Calculated properties

## ScInSi₂O₇ in C2, -2% equibiaxial strain in (010)
r2SCAN+rVV10 results
calculated band gap: 4.25 eV

## SrMg2Bi2 in P-3m1
SCAN results
calculated band gap: 0.67 eV

## ZrHf2SSe5 in P3m1
r2SCAN meta-GGA results
calculated band gap: 0.67 eV

## GaAlN₂ in P3m1, +1.5% (112̄0) biaxial strain, out-of-plane dimension fixed
HSE06@PBE results
calculated band gap: 3.66 eV

## Ba₂BiTaO₆ in C2/m, -1.5% (100) biaxial strain, out-of-plane dimension fixed
DFT (PBEsol) results
calculated band gap: 2.31 eV
experiment: Ba2BiTaO6 (R-3): band gap 3.2 eV (film, 40 nm, optical absorption)

## PtNi₃GeSi₃ in Pm, uniaxial strain ∥ [010]: +2.4%
DFT (PBE) results
calculated band gap: 0.00 eV

## Na₂HgI₄ in I4̄, +2% equibiaxial strain in (001)
DFT (PBEsol) results
calculated band gap: 2.19 eV

## L12 TiPt3 in Pm-3m, -1.2% biaxial strain in the (001) plane
DFT (PBEsol) results
calculated band gap: 0.00 eV

## inverse perovskite LiBaF₃
DFT (PBE) results
calculated band gap: 6.67 eV
experiment: band gap 9.8 eV

## Al₃P₂As in Cm
HSE06@PBE results
calculated band gap: 2.52 eV

## SnSiO₄ in Cmmm, -2% equibiaxial strain in (001)
HSE06@PBE results
calculated band gap: 4.40 eV

## MgZnO₂ in P3m1, -1.5% equibiaxial strain in (0001)
rSCAN results
calculated band gap: 2.33 eV
experiment: Mg0.5Zn0.5O (alloy): band gap 4.5 eV (film, metastable solid solution)

## cubic diamond (C)
GW (G0W0 from PBE) results
calculated band gap: 5.48 eV
experiment: band gap 5.6 eV (diamond)

## TaTe₄ in P4/mcc
LDA+SOC results
calculated band gap: 0.00 eV
experiment: band gap 0 eV (metallic, no gap)

## Fe6Co6PtNi in P4mm, +3% uniaxial strain along [100], other dimensions held
DFT (PBE) results
calculated band gap: 0.00 eV

## ReSTe in R3m, under 2 GPa pressure
rev-vdW-DF2 results
calculated band gap: 0.00 eV

## SiSe₂ in Ibam
GW (G0W0 from PBE) results
calculated band gap: 2.82 eV
experiment: SiSe2 (phase not stated): band gap 2.4 eV

## PbSrTi2O6 in P4/mmm, at 20 GPa
GW (G0W0 from PBE) results
calculated band gap: 3.08 eV
experiment: Pb0.5Sr0.5TiO3 (alloy): optical gap 3.55 eV (film)

## Al2InGaO6 in R3, -1% biaxial strain in the (0001) plane
DFT-LDA results
calculated band gap: 2.84 eV

## BaSrTi₂O₆ in Fm3̄m, uniaxial strain ∥ [111]: +3%
RPBE results
calculated band gap: 1.78 eV
experiment: Ba0.5Sr0.5TiO3 (alloy, Pm-3m): optical gap 3.96 eV (film)

## BaMnF4 in Cmc21
optB88-vdW results
calculated band gap: 2.01 eV

## WFeB₈ in C2/m
r2SCAN meta-GGA results
calculated band gap: 0.00 eV

## In₃TeSeS in Cm, +1% equibiaxial strain in (100)
PBE+D3(BJ) results
calculated band gap: 0.40 eV

## SbTaCl8 in P2
PBE+D3(BJ) results
calculated band gap: 1.98 eV

## CaH₂GeO₄ in I4̄2d, under 6 GPa pressure
HSE06@PBE results
calculated band gap: 6.45 eV

## GeInSbSe₄ in I4̄m2
HSEsol results
calculated band gap: 0.00 eV

## MgSiSb₂ in I4̄2d
PBE0@PBE results
calculated band gap: 2.05 eV

## Ge₃N₄ in I4̄3d
HSE06@PBE results
calculated band gap: 2.98 eV

## KLaHfTiO6 in F-43m, at 4 GPa
r2SCAN meta-GGA results
calculated band gap: 2.91 eV

## gamma-Si₃N₄ in Fd3̄m, +0.5% equibiaxial strain in (001)
DFT (PBE) results
calculated band gap: 3.24 eV
experiment: unstrained Si3N4 (c (cubic), Fd-3m): band gap 4.8 eV

## GaBP₂ in P3m1, uniaxial strain ∥ [0001]: +1%
HSE06@PBE results
calculated band gap: 1.01 eV

## LiFeP in P4/nmm, -3% uniaxial strain along [001]
DFT (PBEsol) results
calculated band gap: 0.00 eV